Cd(HF)(AsF6)2 (P21/c): theory against experiment

Volume: measured: 13.16 Å³/atom (200 K, diffraction) | calculated: PBE0 14.13 Å³/atom; DFT (r2SCAN) 13.25 Å³/atom